Calculated properties

Formula	Space group	Method	V/N [Å³ per atom]	experiment
BiPt2O4 (bismuth platinum oxide)	I41/a	PBE	13.2	-
TiSn2O4 (titanium tin oxide)	P21/c	r2SCAN+rVV10	15.2	-
XeF4	P21/c	r2SCAN+D4	16.3	-
HfGeF6	Fm-3m	r2SCAN0	18.9	-
Li2ZnGe3 (lithium zinc germanide)	P63mc	PBE	17.8	-
AlSiTe3	P-31m	vdW-DF3-opt2	28.9	-
Y-Co compound YCo6	I4/mmm	r2SCAN	12.9	-
Lu7Au2Te2 (lutetium gold telluride)	Imm2	PBE	26.4	-
CsTaTe3 (cesium tantalum telluride)	P63mc	r2SCAN	37.4	-
ScCo3B2 (scandium cobalt boride)	P6/mmm	PBE	10.2	volume 10.27 Å³/atom (diffraction)
VLiSiO5	Cmme	r2SCAN+U	11.1	-
Ag3P2O7	Cmm2	r2SCAN	15.6	-
Li2BeO2 (lithium beryllium oxide)	P21/c	r2SCAN	7.7	-
1T'-tantalum ditelluride	-	r2SCAN+rVV10	26.7	volume 26.32 Å³/atom (diffraction)
Ba4ZnRuO8 (barium zinc ruthenium oxide)	C2/m	r2SCAN	15.6	-
LiCa4B3N6	Im-3m	r2SCAN	12.7	volume 12.86 Å³/atom (diffraction)